Simulation summary

- Cd1 Ga1 N3 Si1 in No. 9, lattice fixed to that of ZnGaSiN3: r2SCAN mean NN distance 1.800 angstrom, average nearest-neighbor distance at the 4-coordinate Cd site 2.206 angstrom
- O in No. 92: LDA net magnetization 1.0 μB/atom
- N2 Nb1 Zr1 in No. 12: PET-OMat-S (machine-learned potential) enthalpy of formation -1.4 eV/atom
- Al5 As4 In1 P2 in No. 8: PET-MAD-S 1.6 (machine-learned potential) G_H 39.00 GPa, Hill-averaged Young's modulus 98.37 GPa, VRH Poisson's ratio 0.261, empirical Vickers hardness estimate 5.889 GPa, longitudinal wave speed c_L in a polycrystal 5.719 km s⁻¹, transverse elastic wave velocity in the polycrystal 3.252 km s⁻¹
- Ga5 Lu1 Ni1 in No. 123, +4.5% biaxial strain parallel to (001): r2SCAN calculated VBM–CBM gap 0.0 eV
- Mg2SeS in P-4m2, -3% uniaxial strain along [100], other dimensions held: r2SCAN (remark: doubtful) harmonic mean of the directional hole effective masses 0.640 m0
- Ba2ZnSbBi in Cmc21: r2SCAN calculated VBM–CBM gap 0.3 eV
- Ca6Bi2O in Fm-3m: r2SCAN volume per atom 27 Å³/atom
- NbTe2 in P-6m2, -3% uniaxial strain along [1-100]: HSE06+D3(BJ) calculated VBM–CBM gap 0.0 eV [measured: unstrained NbTe2 (C2/m): band gap 0 eV (a metal, no gap)]
- C1 Ta2 Ti1 in No. 65, lattice fixed to that of ZrTa2C: LDA density of states N(E) averaged over approximately E_F ± 0.2 eV 0.703 states/eV per atom, mean carrier speed at the Fermi energy 2.868 10⁵ m/s
- Br1 Cl3 Fr3 Na1 in No. 38: r2SCAN median photon energy of the optical transitions 10.61 eV
- Co1 Ge1 O3 in No. 155, ferromagnetic order: PBEsol volume per atom 10 Å³/atom [measured: Co1 Ge1 O3 (C2/c): volume 11.11 Å³/atom (diffraction)]
- Ca2Ni3 in P-3m1: HSE06 volume per atom 22 Å³/atom
- Cu3 Pb1 in No. 139: r2SCAN volume per atom 15 Å³/atom
- C3H9In in No. 86: r2SCAN+D3(BJ) calculated VBM–CBM gap 4.3 eV
- Cu2 Pd1 Si1 in No. 119: PET-OMat-S (machine-learned potential) energy relative to the I4/mmm phase -0.58 meV atom⁻¹
- ZrMnPt2 in Pmmm, -0.5% biaxial strain in the (001) plane: PBEsol (remark: not the ground state) largest Zr–ligand distance in the first coordination shell 2.792 angstrom, strain along the (001) plane normal 0.465 %
- Mg3CdZn3O7 in R3m: MACE-MPA-0 (machine-learned potential) G_H 39.38 GPa, Hill-averaged Young's modulus 105.7 GPa, elastic modulus C11 176.2 GPa, elastic modulus C12 79.43 GPa, elastic modulus C13 70.98 GPa, elastic modulus C33 212.5 GPa
- Br2 I2 Na2 Zn1 in No. 1: HSE06 enthalpy of formation -1.3 eV/atom
- Hf1 N2 Ti3 in No. 99, uniaxially strained by +2.25% along [001], zero transverse strain: r2SCAN+SOC density of states N(E) averaged over approximately E_F ± 0.2 eV 0.459 states/eV per atom, strain energy 5.770 meV atom⁻¹, uniaxial normal stress (compression negative) 6.040 GPa
- LiBa2Fe2N3 in C2/c: MACE-MPA-0 (machine-learned potential) volume per atom 17 Å³/atom
- γ-glycine (C2H5NO2): HSE06+D3 (remark: doubtful) harmonic mean of the directional hole effective masses 5.091 m0
- α-Bi2SeO5: HLE16 calculated VBM–CBM gap 3.8 eV
- mu-Nb6Co7 in R-3m, +1% uniaxial strain along [0001]: PBEsol density of states N(E) averaged over approximately E_F ± 0.4 eV 1.295 states/eV per atom, spin polarisation near the Fermi level -0.71 %, strain energy 1.336 meV atom⁻¹, uniaxial normal stress (compression negative) 3.015 GPa
- Cd1 Ge2 in No. 166, lattice fixed to that of MgGe2: PBEsol density of states N(E) averaged over approximately E_F ± 0.2 eV 0.318 states/eV per atom, mean carrier speed at the Fermi energy 10.04 10⁵ m/s, G_H 21.52 GPa, Hill-averaged Young's modulus 58.96 GPa, elastic modulus C11 105.3 GPa, elastic modulus C12 49.85 GPa
- Ir3 O8 Ru1 in No. 71: r2SCAN lattice parameter a 6.297 angstrom, unit-cell parameter b 6.342 angstrom, cell parameter along the c axis 6.344 angstrom, theoretical density 10.56 g/cm^3, mean NN distance 1.953 angstrom, minimum first-shell coordination distance d_min of Ru 1.947 angstrom
- Al2 Cu2 Hf2 Ir1 Pt1 in No. 47: MS0 (remark: doubtful: it includes the strain energy of another functional's geometry) relative energy vs. P-4m2 ordering 111.6 meV atom⁻¹
- Sb6 Se1 Te8 in No. 156: r2SCAN+rVV10 volume per atom 32 Å³/atom
- Co2 Mg3 Y1 in No. 191: MACE-MPA-0 (machine-learned potential) volume per atom 19 Å³/atom
- Al2 N1 O1 Sc1 Si1 in No. 166: MACE-MPA-0 (machine-learned potential) (remark: doubtful: it relaxed to a cell whose proportions differ from the given one's by over 8%) lowest optical phonon frequency at Γ (imaginary shown as negative) 73.37 cm^-1
- C9H8INO2S in No. 2, at 3 GPa: HSE06+D3(BJ) calculated smallest valence-to-conduction band gap at the same k-point 3.721 eV
- BaPbAg2Te2F2 in P4mm: GW (G0W0@PBEsol) calculated smallest valence-to-conduction band gap at the same k-point 1.616 eV